DFT results

When a phosphorus substitutional on boron in boron nitride (space group F-43m, No. 216) (charge +2, no free-carrier scattering, 1e20 defects/cm³) is calculated with PBEsol (partly with r2SCAN force constants) + T-matrix and Boltzmann transport (remark: the same calculation in r2SCAN missed its lab check on dopants that give free carriers), the average defect scattering rate of 3 THz phonons from mass contrast alone is 0.065 ns⁻¹, the average defect scattering rate of 4 THz phonons from mass contrast alone is 0.23 ns⁻¹, the average defect scattering rate of 6 THz phonons from mass contrast alone is 1.5 ns⁻¹, the average defect scattering rate of 8 THz phonons from mass contrast alone is 7.4 ns⁻¹, the average defect scattering rate of 12 THz phonons from mass contrast alone is 120 ns⁻¹ and the average defect scattering rate of 16 THz phonons from mass contrast alone is 79 ns⁻¹.
When an Al atom (bonded to 5 O at 1.83 to 1.95 Å; 1.6 Å from the defect's centre; 0.1 Å into the amorphous ZrO2 from the interface) at an O vacancy (charge +2; 1.7 Å into the amorphous ZrO2 from the interface) in a stack of a-ZrO2/a-Al2O3 stack is calculated with HSE06 ΔSCF (remark: atoms' shifts narrowly missed their lab check; one small model of the interface; includes a wider rearrangement of the stack; the frozen core made Al's shifts 12% off in test molecules), the ΔBE (Al 2p, same atom, with defect minus without) is 0.26 eV.
We ran ωB97M-V//ωB97X-D3(BJ) on gaseous PCl2(NEtMe) (name: dichloro(ethylmethylamino)phosphine) (remark: not checked against measurements; the ion is at best metastable) and found that its adiabatic ionisation energy is 8.54 eV.
When a near-interface Si dangling bond with three N back-bonds at Si3N4 on both polar faces of GaN (5.1 Å into the amorphous Si3N4 from interface 2, the N face, (000-1), of GaN against Si3N4, total charge 0, reaction: Si• + HF → Si-F + H) is calculated with LC-ωPBE + transition-state theory with a kT/h prefactor (remark: one path at one site in one model; a higher saddle may be missing; more than one step, with one saddle converged; not checked against measurements), the log10 of the ZPE-corrected reverse rate constant in s⁻¹ at 125 °C is 2.5 and the log10 of the ZPE-corrected reverse rate constant in s⁻¹ at 400 °C is 7.0.
We ran LAK on r2SCAN geometries on a Ga atom (bonded to 4 O; 3.96 Å from the defect) at an O vacancy holding one H (charge +1; as H on metal; the missing O was bonded to 1 Ga and 3 Zn; nearest metals Zn at 1.7 Å, Zn at 1.9 Å, Zn at 2.1 Å, Ga at 2.7 Å and In at 3.5 Å) in amorphous InGaZnO_x (In/Ga/Zn molar ratio 1/2/1) (remark: such values missed their lab check; a learned potential made the glass) and found that its ⁷¹Ga NMR quadrupolar coupling parameter C_Q is 13.0 MHz.
When the band of the Si-H stretch of SiH2 bonded to two Si (2 modes per cell) at the reacting site after the step Si2H6(g) → Si2H5* + H* (at the two atoms of one dimer (bare Si and bare Si)) on clean Si0.75Ge0.25(001)-2×1 (2.4 nm² cell) is calculated with PBEsol (remark: the product may have lower forms), the bond length averaged over the stretching bonds is 1.502 Å.
We ran PBEsol + Boltzmann transport with a constant mean free path on HfPdSi (space group Pnma) (r2SCAN structure, axes b < a < c) (remark: the same calculation in r2SCAN missed its lab check; its Fermi surface is small, so slight doping could change this greatly; the mean Hall coefficient's sign depends on the scattering that is assumed) and found that its ordinary R_H at 295 K (H ∥ a, low-field limit, negative if electron-like) is -113 ×10⁻¹⁰ m³/C, its ordinary Hall coefficient R_0 at 295 K in a weak field parallel to b (negative for electron-like carriers) is 86.0 ×10⁻¹⁰ m³/C, its weak-field ordinary Hall constant at 295 K for a c-axis field (positive if hole-like) is 51.6 ×10⁻¹⁰ m³/C and its direction-averaged initial slope dρ_H/dB of the ordinary Hall resistivity at 295 K (negative if electron-like) is 8.24 ×10⁻¹⁰ m³/C.
When the gas-phase silylation MoCl5 + SiH2Cl2 → Mo(SiHCl2)Cl4 + HCl is calculated with ωB97M-V//ωB97X-D3(BJ) (ωB97X-V for some structures) (remark: not checked against measurements), the enthalpy barrier at 298 K with respect to the free reactants on the doublet potential energy surface is 90.1 kJ mol⁻¹.
When the reaction O-H* + SiMe3(OMe) → O-SiMe3* + MeOH (SiMe3(OMe) = methoxytrimethylsilane) on amorphous SiO2 with 4.1 OH/nm² (1.45 nm² cell) is calculated with optB88-vdW//r2SCAN+rVV10 (remark: not checked against measurements; one patch of a glass that a learned potential made; the slab has a lower form), the energy change of reaction from isolated reactants to adsorbed products is -1.00 eV, the energy of the separated products relative to the separated reactants is -0.45 eV and the reaction energy for desorption of the gaseous product is 0.54 eV.
When one impact of a neutral 5 eV F atom on bare Cu(111) (incident along the normal, aimed at a point 0.1 Å from the highest Cu atom, on a line that passes 0.10 Å from Cu at the top and 1.36 Å from Cu 2.1 Å below the top, slab at 0 K, at the moment of the greatest force on the projectile) is calculated with r2SCAN (remark: not checked against measurements; one trajectory, not a mean), the E_pot relative to the resting slab plus the isolated projectile is 3.44 eV.
When the gas-phase electron-impact dissociative ionization TiCl3(OH) + e⁻ → OH⁺ + TiCl3 + 2e⁻ is calculated with ωB97M-V//ωB97X-D3(BJ) (remark: not checked against measurements), the thermochemical onset at 0 K is 17.16 eV.
We ran transition-state theory on r2SCAN-D4//PBE0-D3(BJ) on the gas-phase reaction Ir(C5Me5)(chd) + H2 → IrH(chd) + C5Me5H (chd: 1,3-cyclohexadiene) (remark: not checked against measurements; the saddle lies below the separated products; oxidative addition wasn't searched) and found that its log10 of the pseudo-first-order rate constant in s⁻¹ at 100 Pa of co-reactant and 200 °C is -15.9, its log10 of the pseudo-first-order rate constant in s⁻¹ at 100 Pa of co-reactant and 300 °C is -11.2 and its log10 of the pseudo-first-order rate constant in s⁻¹ at 100 Pa of co-reactant and 400 °C is -8.0.
We ran ωB97M-V//ωB97X-D3(BJ) on the gas-phase dissociation tBuNH2⁺ → CH3C(CH2)(CH3)NH2 + H⁺ (parent molecule: tert-butylamine) (remark: not checked against measurements) and found that its energy change on dissociation at 0 K is 9.24 eV.
We ran rev-vdW-DF2 on Hf(NEt2)4 adsorbed on Mo(110), with half a layer of O in threefold hollows (2×1) (coverage 0.55 per nm², intact) (remark: at best metastable, as a reacted form is lower in r2SCAN+rVV10) and found that its shortest adsorbate–surface Hf–O distance is 2.38 Å.
We ran r2SCAN on La4Pb3 (space group I-43d, No. 220) and found that its lattice constant a is 9.931 Å. Measurements on it find a = 9.819 Å (diffraction).
When the Pt(001)/P4mm-KNbO3(001)/Pt(001) junction in short circuit (17 cation planes thick, ending in KO, fcc Pt strained to fit the film, abrupt single-domain model, at the interface that the polarization points toward) is calculated with r2SCAN+rVV10 (remark: not checked against measurements), the areal density of O(film)–Pt(electrode) contacts is 6.3 per nm², the d_min(O_film–Pt_electrode) is 2.16 Å, the mean interfacial bond length between film O and electrode Pt is 2.16 Å, the areal density of K(film)–Pt(electrode) contacts is 31.7 per nm², the d_min(K_film–Pt_electrode) is 2.79 Å and the mean interfacial bond length between film K and electrode Pt is 3.49 Å.
We ran HSE06 on r2SCAN geometries on an O atom (bonded to 2 Ga and 2 Zn; to 2 Ga and 1 Zn without the defect; 3.09 Å from the defect) at an O vacancy holding one H (charge -1; as H on metal; the missing O was bonded to 1 In and 2 Ga; nearest metals Ga at 1.5 Å, Ga at 1.7 Å, In at 2.7 Å, Zn at 3.1 Å and In at 3.5 Å) in amorphous InGaZnO_x (In/Ga/Zn molar ratio 1/3/2) (remark: such values missed their lab check; a learned potential made the glass; metals trap two of the electrons, and in HSE06 such forms are almost never as stable as charge +1) and found that its NQCC C_Q for ¹⁷O is 3.29 MHz.
We ran LAK + Landauer transport on the Σ13(320) symmetric tilt boundary about [001] in face-centered cubic gold (remark: the same calculation in r2SCAN missed its lab check) and found that its ASR (area-specific resistance) is 0.138 fΩ m², its mean electron reflectance is 11.0 % and its conductance per area from the Landauer formula is 0.7998 ×10¹⁵ S/m².
We ran ωB97M-V//ωB97X-D3(BJ) on gas-phase elimination of an atomic chlorine anion from GeHFCl⁻ to leave GeHF (remark: not checked against measurements) and found that its energy change on dissociation at 0 K is 1.80 eV.
We ran r2SCAN on interstitial manganese in titanium carbide (space group Fm-3m, No. 225) and found that its net Bader charge of manganese is 0.66 e, its μ(Mn) is 1.77 μ_B, its relaxation volume is 19.4 Å^3, its d_min(Mn-C) is 1.86 Å and its d_min(Mn-Ti) is 2.24 Å.
We ran B2GP-PLYP-D3(BJ)//ωB97X-D3(BJ) on I⁻ formation from gaseous SiCl2I2 by electron-induced ion-pair dissociation, leaving SiCl2I⁺ (remark: not checked against measurements) and found that its thermochemical onset at 0 K is 7.62 eV.
When Te on Si's site next to a vacancy of Si in diamond cubic Si (space group Fd-3m) (charge +1, spin 1/2, about Cs symmetry, nucleus: Si with 4 Si at 2.35 to 2.36 Å, 5.91 Å from the atom with the most spin, mean of 2 alike) is calculated with HSE06 (remark: the isotropic part lacks core polarization), the ²⁹Si A-tensor principal component of least magnitude is -8.69 MHz, the intermediate-magnitude principal value of the ²⁹Si hyperfine tensor is -9.12 MHz and the ²⁹Si HF tensor principal value A_ii (largest in magnitude) is -14.9 MHz.
When t-phase HfO2 (P42/nmc) doped with 12.5% Al (cation-site basis) and 6.25% F (anion-site basis) (stress-free, one quasi-random Hf28Al4O60F4 cell) is calculated with HSE06 (remark: not checked against measurements; the tetragonal cell is distorted, and is tetragonal only on average), the calculated band-gap energy (counting any defect levels) is 6.12 eV.
When an isolated pair of neutral P and Kr atoms (lowest electronic state found, head-on collision, by centre-of-mass energy) is calculated with scalar-relativistic CCSD(T) (remark: not checked against measurements), the minimum approach distance at an energy of 1000 eV is 0.518 Å and the minimum approach distance at an energy of 3000 eV is 0.3397 Å.